tetragonal Fe2USi2 in I4/mmm, No. 139 by GGA-PBEsol => lattice constant a 3.904 Å, lattice constant c 9.152 Å, density 9.666 g/cm³, mean distance to the nearest neighbour 2.393 Å, shortest distance from U to its first shell of neighbours 3.006 Å, longest distance from U to its first shell of neighbours 3.386 Å [experiment: a = 3.945 Å]
Fe<sub>3</sub>Au<sub>5</sub> in P2/m by LDA (remark: not the ground state; doubtful: it includes the strain energy of another functional's geometry) => formation energy 0.31 eV/atom
GeSi8C in R3m, on the lattice of SnSi8C by LDA => calculated band gap 0.00 eV
TeSe<sub>3</sub>O in P1, under biaxial strain of +3% in the (001) plane by TASK => hole mass (harmonic mean over directions) 0.826 m_e
Mg<sub>2</sub>CdGeSe<sub>4</sub> in Cm by rev-vdW-DF2 => formation energy -0.82 eV/atom
CaPdCl<sub>4</sub> in I4/mcm, same cell size and shape as CaCuCl<sub>4</sub> by AM05 => calculated smallest direct gap 0.632 eV
γ-indium monoselenide in R3m, under biaxial strain of +2.4% in the (10-10) plane by r²SCAN+D3(BJ) => calculated band gap 0.85 eV [experiment: unstrained InSe (layered bulk crystal, polytype not specified, R3m): band gap = 1.35 eV (optical transmission)]
MgTiPt<sub>6</sub> in P4/mmm by PET-OMat-S (machine-learned potential) => bulk modulus 206 GPa